Q: What does PBEsol give for Pt3Ni2 (P-1) (spins alternating (100) planes)?
A: The net spin moment is 0.00 Bohr magnetons per atom.

Q: What does HISS give for Co3Cu2 (R-3m)?
A: The net spin moment is 1.13 Bohr magnetons per atom.

Task: estimate the HSE06 result for CsFeF<sub>6</sub> (R-3m, no. 166).
Answer: net spin moment 0.38 Bohr magnetons per atom

Task: estimate the r2SCAN result for MnCo2Ge (Fm-3m) (+3% biaxial strain in the (001) plane).
Answer: net spin moment 1.26 Bohr magnetons per atom
Experiment gives unstrained MnCo2Ge (Fm-3m) a saturation moment per atom of 1.267 μB (5 K, SQUID magnetometry).

Task: estimate the SCAN+rVV10 result for Co3GaAl2In (C2/m).
Answer: net spin moment 0.17 Bohr magnetons per atom

Task: estimate the HSE06 result for LaFeSe<sub>3</sub> (Pnma, no. 62) (spins alternating (110) planes).
Answer: net spin moment 0.00 Bohr magnetons per atom

Task: estimate the LDA result for Fe4Pt (I4/m) (spins 120° spiral).
Answer: net spin moment 0.00 Bohr magnetons per atom

Q: What does r2SCAN+SOC give for KV2S2O (P4/mmm)?
A: The net spin moment is 0.00 Bohr magnetons per atom.